First-principles data

r2SCAN+rVV10 run on chalcopyrite magnesium silicon phosphide (space group I-42d, No. 122) finished: calculated bandgap = 1.54 eV; vs experimental value: band gap 2.34 eV (chalcopyrite, UV-vis-NIR transmittance)
DFT-r2SCAN run on tetragonal Zn3Ni4Mn (space group P4/mmm, No. 123) finished: calculated bandgap = 0.00 eV
DD-r2SCANH with spin-orbit coupling run on monoclinic BiCsSiS4 (space group P21/c, No. 14) finished: calculated bandgap = 3.27 eV
DFT-HSE06 run on orthorhombic GaCdSbSe (space group Pca21, No. 29) finished: calculated bandgap = 1.17 eV
DFT-HSE06 run on monoclinic Bi8K2Se13 (space group C2/m, No. 12) finished: calculated bandgap = 1.34 eV; vs experimental value: Bi8K2Se13 (β, P21/m): optical gap 0.54 eV (approximate value, optical)
DFT-HSE06 run on cubic NbCo3Li2O8 (space group P4332, No. 212) finished: calculated bandgap = 3.93 eV
QSGW run on orthorhombic CdHg2TeSe2 (space group Cmc21, No. 36) finished: calculated bandgap = 0.65 eV
r2SCANh run on monoclinic W2MnYO8 (space group P2/c, No. 13) finished: calculated bandgap = 0.41 eV
DFT-HSE06 run on cubic SnSr4As4 (space group P-43n, No. 218) finished: calculated bandgap = 1.43 eV
DFT-HSE06 run on tetragonal AlCu2BTe4 (space group I-4, No. 82) finished: calculated bandgap = 1.90 eV
r2SCAN+rVV10 run on orthorhombic Sn8CoCd7Cu16Te16S16 (space group Fmm2, No. 42) finished: calculated bandgap = 0.13 eV
DFT-HSE06 run on hexagonal Ta3Pb5O12F (space group P63/m, No. 176) finished: calculated bandgap = 4.50 eV